Simulation summary

Calculations on CrF2 in P21/c (+2.4% biaxial strain in the (100) plane, other dimensions held) with r²SCAN+rVV10 yield a frequency of the lowest Γ-point optical mode (negative values denote imaginary frequencies) of 65.08 cm^-1.
Calculations on AuCu3-type ThSn3 (-3% biaxial strain in the (001) plane) with r²SCAN yield a crystallographic density Dx of 9.302 g/cm^3, a mean nearest-neighbor separation of 3.253 Å, a shortest Th–X distance (X in the first shell) of 3.253 Å, a maximum distance from Th to its first-shell neighbors of 3.383 Å and a (001) out-of-plane strain of 4.596 %. When unstrained ThSn3 (L12, Pm-3m) is measured, the density is 9.3 g/cm³ (298 K, X-ray powder diffraction).
Calculations on SnO2 in P3121 with LDA yield a computed electronic band gap of 1.4 eV. In experiments on SnO2 (tetragonal), the band gap is 3.6 eV (bulk value).
Calculations on anti-CdCl2-type Cs2O in R-3m with HSE06@PBE yield a computed direct band gap of 2.939 eV. Experiment gives it a smallest direct gap of 2.2 eV (powder, 4.2 K, optical absorption).
Calculations on PtAgCu4 in Cm with GGA-PBE yield a formation energy from the elements of 0.0 eV/atom.
Calculations on ordered W0.5Mo0.5NBr in P-6m2 with MACE-MPA-0 (machine-learned potential) yield a formation energy from the elements of 0.2 eV/atom.
Calculations on ordered ScCl1.5Br1.5 in R3 with SevenNet-0+D3(BJ) (machine-learned potential) yield a bulk modulus B0 of 12 GPa.
With PBE+D3(BJ), we obtain for LuNbP2I2 in Pm (+1.5% biaxial strain in the (100) plane) a computed electronic band gap of 1.1 eV.
Calculations on Ta2Si in I4/mcm with optB88-vdW yield an electronic density of states near the Fermi level (within about 0.2 eV) of 0.570 states/eV per atom.
Calculations on Zn3GeO4 in R3m with rev-vdW-DF2 yield a formation energy from the elements of -1.4 eV/atom.
Calculations on InSc2BN4 in Cm (-1.5% biaxial strain in the (010) plane) with GGA-PBEsol (remark: doubtful) yield a ⟨ε∞⟩ of 8.074 and a mean long-wavelength refractive index of 2.841.
With HSE06@PBE, we obtain for ordered NaTa0.5Nb0.5O3 in R3 a computed direct band gap of 4.508 eV.
Calculations on Pb3Ag3AsP2 in P-6 with PET-OMAD-S (machine-learned potential) (remark: without LO-TO splitting) yield a highest phonon wavenumber at q = 0 (without LO–TO splitting) of 202 cm^-1.
Calculations on La3In4Cl in I4/mcm (-3% biaxial strain in the (100) plane) with GGA-PBEsol yield a c of 11.29 Å, a crystallographic density Dx of 7.297 g/cm^3, a mean nearest-neighbor separation of 2.897 Å, a shortest Cl–X distance (X in the first shell) of 2.823 Å, a maximum distance from Cl to its first-shell neighbors of 3.332 Å and a (100) out-of-plane strain of 1.851 %.
With GGA-PBEsol, we obtain for PdNiAuZn in P4222 an average volume per atom of 14 Å³/atom.
With r²SCAN, we obtain for a two-dimensional crystal of ZrPtSe2Te2 a formation energy from the elements of -0.8 eV/atom.
With r²SCAN+D3(BJ), we obtain for W3ReSe2Te6 in Pm a crystallographic density Dx of 9.204 g/cm^3, a mean nearest-neighbor separation of 2.656 Å, an a of 6.179 Å, a cell length b of 3.430 Å, a c of 14.15 Å and a β (conventional cell) of 91.90 degrees.
With MACE-MPA-0+D3(BJ) (machine-learned potential), we obtain for MoSSe in P-3m1 a GH of 37.05 GPa, a Hill-averaged Young's modulus of 94.33 GPa, a C11 of 243.1 GPa, a C12 of 52.18 GPa, a C13 of 20.55 GPa and a C33 of 69.59 GPa.
With LDA, we obtain for ordered AgInI0.5Cl0.5Br in P4mm a formation energy from the elements of -0.6 eV/atom.
With PBE+D3+SOC, we obtain for MgCd4S4Se in I-4m2 (remark: doubtful: it includes the strain energy of another functional's geometry) a formation energy from the elements of -0.8 eV/atom.
With rev-vdW-DF2, we obtain for Al2SbBr in P-6m2 (on the lattice of Ga2SbBr) a mean nearest-neighbor separation of 2.718 Å and an average distance from the Al site to its first coordination shell of 2.739 Å.
Calculations on Mn2Cu3Ni3 in P-4m2 with LDA yield a net magnetic moment μ of 1.1 μB per atom.
With GGA-PBE, we obtain for TiSiC2 in P63mc (-3% uniaxial strain along [1-100]) an average electron effective mass of 0.40 m0.
Calculations on Hf2NbTi5Si8 in Pmm2 (-2.4% biaxial strain in the (010) plane) with MACE-MPA-0 (machine-learned potential) yield an average volume per atom of 15 Å³/atom.
With BLYP, we obtain for VCuCl2F in C2/m (at 4.5 GPa) a net magnetic moment μ of 0.0 μB per atom.
Calculations on Y3In2Al3N8 in Cm with PET-OMAD-S (machine-learned potential) yield an average volume per atom of 12 Å³/atom.
Calculations on ordered AlP0.25As0.75 in Pmm2 (+3% biaxial strain in the (001) plane, other dimensions held) with r²SCAN+D3(BJ) yield an orientationally averaged effective hole mass (harmonic average) of 0.290 m0, an E(ε) − E(0) of 21.37 meV/atom and a mean in-plane stress σ∥ (positive = tensile) of 4.914 GPa.
Calculations on Hg3SeTe2 in P-3m1 with AM05 yield an average volume per atom of 25 Å³/atom.
With GGA-PBE, we obtain for a two-dimensional crystal of CrSe2 (+4% uniaxial strain in its plane, at right angles to a shortest lattice vector, other dimensions held) an electronic density of states near the Fermi level (within about 0.2 eV) of 0.763 states/eV per atom, a spin polarisation of the electronic states near the Fermi level of 83.40 %, a highest spin moment of any atom of 2.393 μB, an E(ε) − E(0) of 8.951 meV/atom and a uniaxial stress (tension positive) of 1.962 N/m.
Calculations on Ge3C in R3m with r²SCAN yield a formation energy from the elements of 0.6 eV/atom.
With GGA-PBEsol, we obtain for KNa4AuSb2 in R-3m an orientationally averaged effective hole mass (harmonic average) of 0.347 m0.
With GGA-PBEsol, we obtain for a sheet of In5GaTe2Se4 (+1.5% biaxial strain in its plane) (remark: doubtful) an IP of 5.7 eV.